compound  space group  system  expt.  theory  remark  result
W₂CrSi₂C₅  P3m1, no. 156  -  -  DFT (r2SCAN)  -  net magnetic moment 0.17 μB per atom
Nb2Ag  I4/mcm  on the lattice of Nb2Pd  -  DFT (r2SCAN)  -  Drude plasma energy (mean over directions) 3.778 eV; Drude plasma energy (in the basal plane) 3.856 eV; Drude plasma energy (along c) 3.616 eV; resistivity times mean free path, ρλ (mean over directions) 11.80 10⁻¹⁶ Ω m²; resistivity times mean free path, ρλ (in the basal plane) 11.46 10⁻¹⁶ Ω m²; resistivity times mean free path, ρλ (along c) 12.54 10⁻¹⁶ Ω m²
ZrCuGa  F-43m, no. 216  -  -  PET-OMat-S (machine-learned potential)  -  lowest optical phonon at the zone centre (negative if imaginary) 188.8 cm⁻¹
Mo₆IrPt  Pm-3, no. 200  -  -  DFT (LDA)  -  volume 14.9 Å³ per atom
La4Te3SeS3  C2  on the lattice of Y4Te3SeS3  -  DFT (r2SCAN)  without LO-TO splitting  highest zone-center phonon frequency 341 cm⁻¹
TaCu  Pnma  on the lattice of TaIr  -  hybrid DFT (HSE06)  -  density of states within about 0.2 eV of the Fermi level 0.512 states/eV per atom
SrNiAuCd  R3m, no. 160  (11-20)-plane biaxial strain: +4.5%  -  HISS  -  computed band gap 0.00 eV
Nb₃Ir  Pm-3n, no. 223  -  volume 16.92 Å³/atom (diffraction)  DFT (LDA)  -  volume 16.5 Å³ per atom